DFT results

Compound & Space group & Case & measured & Functional & Remark & Result \\
\hline
GeAsPo3 & P2_1/m & - & - & r²SCAN & - & atomic volume 32 Å³ per atom \\
NaB12 & I-42m & - & - & r²SCAN & - & theoretical E_gap 0.0 eV \\
TaTiO4 & Cmmm & (010)-oriented surface & - & r²SCAN & - & surface energy per unit area 0.9 J m-2 \\
Ni4CuO5 & P-1 & - & - & r2SCAN+U+rVV10 & - & atomic volume 9 Å³ per atom \\
Be3ZnSe4 & P3m1 & - & - & DD-r2SCANH with spin-orbit coupling & - & E_g^dir − E_g (DD-r2SCANH) 0.43 eV \\
Nb2SrO4 & Pbcm & - & - & Boltzmann equation in r2SCAN & - & off-diagonal share of the lattice thermal conductivity at 300 K from r2SCAN Boltzmann transport 1.51 %; κ_L anisotropy (max/min) at 300 K from the r²SCAN phonon BTE 3.30; lattice thermal conductivity along the least conductive direction at 300 K (BTE, r2SCAN) 8.75 W/(m·K); average phonon broadening relative to mode frequency at 300 K from the BTE with the r2SCAN functional 0.48 %; κ_l,avg at T = 300 K (r²SCAN) 21.0 W/(m·K) \\
HfPbO4 & Cmmm & temperature: 300, grain: 20 & - & HSE & - & HSE06 BTE lattice thermal conductivity κ_L in the best-conducting direction at 300 K 30.60 W/(m·K); average lattice thermal conductivity without isotope scattering at 300 K from the Boltzmann transport equation using HSE06 23.07 W/(m·K); τ_4ph⁻¹/τ_tot⁻¹ for heat-carrying phonons at T = 300 K (HSE06, Boltzmann equation) 4.5 %; Λ_50 at 300 K (phonon BTE, HSE06) 49.0 nm; κ_L along a at 300 K (HSE06, BTE) 20.46 W/(m·K); HSE06 phonon thermal conductivity in the b direction at 300 K from Boltzmann transport theory 17.84 W/(m·K) \\
ThTe2S & Cmcm & - & - & r2SCAN+rVV10, for the best-conducting or the mean polarisation & above a zero of ε1 at 3.30 eV that is too damped to count & energy of the lowest-lying plasmon mode for the most conducting or the mean polarization 16.85 eV \\
PbCdBaP2 & R-3m & temperature: 600, bands: hse06, carriers: holes, doping: 19 & - & perturbation theory (r2SCAN) & - & AMSET input high-frequency relative permittivity 12.1 \\
AuAgPd & I4_1/amd & (118)-oriented surface & - & r²SCAN & - & surface energy per unit area 1.2 J m-2 \\
TeSe & P3_221 & - & - & r2SCAN+D4 & - & enthalpy of formation 0.0 eV atom⁻¹ \\
C14 Laves phase Re2Tb & - & - & - & r²SCAN & - & energy width of the hyperbolic regime 0.00 eV; C* value in CIELAB colour space 5; CIELAB L* 82; a* (redness/greenness) 0.00; yellowness (b*) 5; smallest principal value of ħω_p 3.81 eV \\
3R-WS2 & R3m & temperature: 300 & WS2 (P63/mmc): thermal conductivity 124 W/(m K) (in the basal plane, 295 K) & r2SCAN+rVV10 & - & largest principal value of the r2SCAN BTE lattice thermal conductivity tensor at 300 K 197.83 W/(m·K); κ_L (avg., isotopically pure, 300 K, r2SCAN-BTE) 180.19 W/(m·K); four-phonon contribution to the total scattering rate of heat-carrying phonons at 300 K (BTE, r2SCAN) 4.8 %; Λ at κ_cum/κ_L = 0.5 (r2SCAN phonon BTE, 300 K) 337.1 nm; lattice thermal conductivity along the a axis at 300 K from the Boltzmann transport equation with r2SCAN 197.83 W/(m·K); component of the lattice thermal conductivity tensor along b at 300 K (DFT-r2SCAN, BTE) 197.83 W/(m·K) \\
Bi3S4Cl & P2_1/m & - & - & an optimally tuned hybrid (PBE-based) & - & tuned short-range exact-exchange mixing parameter 22.6 %; mean-square spread of the Wannier orbital chosen for optimal tuning 3.20 Å² \\
Mo8BS16Br3 & R32 & - & - & r2SCAN+rVV10 & - & elastic shear modulus 24 GPa; Young's modulus 60 GPa \\
vanadium dioxyfluoride (VO2F) & Pmm2 & - & - & r2SCAN+U & - & static dielectric constant κ 78 \\
Mn4CuNaTe6 & Cm & - & - & r²SCAN & - & magnetic moment 1.5 Bohr magnetons per atom \\
ScSbS3 & R3m & - & - & vdW-DF-cx & - & theoretical E_g (direct) 1.19 eV \\
MgAl3GeN5 & Pmn21 & - & - & r²SCAN & - & bulk modulus B 191 GPa \\
NpGd2O6 & Immm & - & - & r2SCAN+U & - & ρ 9.27 g/cm³; energy relative to the most stable decomposition products 24 meV atom⁻¹ \\
AlSi2C2N & P3m1 & - & - & r2SCAN+rVV10 & - & bulk modulus B 222 GPa \\
Sr3Zr2TiB6O18 & P-1 & - & - & r²SCAN & - & elastic shear modulus 50 GPa; Young's modulus 130 GPa \\
Sc2Nb2InC3 & P63/mmc & spin-orbit: if heavy & - & r²SCAN & - & 300 K resistivity of 8-nm-wide square nanowires from r2SCAN, corrected for spin-orbit interaction where applicable 26.9 μΩ cm \\
Mo4KO6 & P4/mbm & - & - & r²SCAN & - & atomic volume 12 Å³ per atom \\